{"compound": "Na2ZrSnS4", "space_group": "C2/c", "method": "r2SCAN meta-GGA", "V/N [Å^3/atom]": 22.1}
{"compound": "CoPdO4", "space_group": "No. 10", "method": "r2SCAN meta-GGA", "V/N [Å^3/atom]": 9.4}
{"compound": "RbCaCl3", "space_group": "Pnma", "method": "DFT (PBE)", "V/N [Å^3/atom]": 31.0}
{"compound": "PaOF3", "space_group": "No. 91", "method": "r2SCAN meta-GGA", "V/N [Å^3/atom]": 14.9}
{"compound": "NaPF6", "space_group": "No. 132", "method": "r2SCAN meta-GGA", "V/N [Å^3/atom]": 11.6, "expt.": "NaPF6 (Fm-3m): volume = 13.79 Å³/atom (diffraction)"}
{"compound": "K2Cd2O3", "space_group": "P21/c", "method": "r2SCAN meta-GGA", "V/N [Å^3/atom]": 18.2, "expt.": "volume = 18.24 Å³/atom (diffraction)"}
{"compound": "Ba2InSbSe5", "space_group": "No. 36", "method": "r2SCAN+rVV10", "V/N [Å^3/atom]": 29.9, "expt.": "volume = 29.56 Å³/atom (153 K, diffraction)"}
{"compound": "LiMgCu", "space_group": "No. 107", "method": "r2SCAN meta-GGA", "V/N [Å^3/atom]": 15.5}
{"compound": "Ti2AsTe2", "space_group": "No. 164", "method": "r2SCAN+rVV10", "V/N [Å^3/atom]": 23.3}
{"compound": "Mg2MnH7", "space_group": "No. 102", "method": "r2SCAN meta-GGA", "V/N [Å^3/atom]": 7.3}
{"compound": "KTaO3", "space_group": "No. 148", "method": "r2SCAN meta-GGA", "V/N [Å^3/atom]": 15.2, "expt.": "KTaO3 (Pm-3m): volume = 12.69 Å³/atom (298 K, diffraction)"}
{"compound": "KOsO3", "space_group": "No. 227", "method": "r2SCAN meta-GGA", "V/N [Å^3/atom]": 13.9}
{"compound": "AuAsO4", "space_group": "No. 15", "method": "r2SCAN meta-GGA", "V/N [Å^3/atom]": 15.3}
{"compound": "Li2CO3", "space_group": "Cmc21", "method": "r2SCAN0", "V/N [Å^3/atom]": 9.2, "expt.": "Li2CO3 (C2/c): volume = 9.88 Å³/atom (diffraction)"}
{"compound": "Y5Mo2O12", "space_group": "No. 12", "method": "r2SCAN meta-GGA", "V/N [Å^3/atom]": 13.0, "expt.": "volume = 13.10 Å³/atom (diffraction)"}
{"compound": "K4Nb4V2O17", "space_group": "P-3m1", "method": "r2SCAN+rVV10", "V/N [Å^3/atom]": 14.0}
{"compound": "GdIrSi", "space_group": "No. 62", "method": "DFT (PBE)", "V/N [Å^3/atom]": 18.4}
{"compound": "ZnPdPt2O6", "space_group": "Cmmm", "method": "r2SCAN meta-GGA", "V/N [Å^3/atom]": 11.2}
{"compound": "K2PbBi3", "space_group": "P63/mmc", "method": "r2SCAN meta-GGA", "V/N [Å^3/atom]": 36.1}
{"compound": "P2S3", "space_group": "No. 199", "system": "no spin", "method": "r2SCAN meta-GGA", "V/N [Å^3/atom]": 38.2}
{"compound": "Mn2SiSe4", "space_group": "No. 62", "method": "r2SCAN meta-GGA", "V/N [Å^3/atom]": 22.9}
{"compound": "Mn4FeSb5", "space_group": "No. 12", "method": "r2SCAN meta-GGA", "V/N [Å^3/atom]": 21.0}
{"compound": "Mn(OH)3", "space_group": "P1", "method": "r2SCAN+rVV10", "V/N [Å^3/atom]": 8.1}
{"compound": "NpIr2Si2", "space_group": "I4/mmm", "method": "r2SCAN meta-GGA", "V/N [Å^3/atom]": 16.8}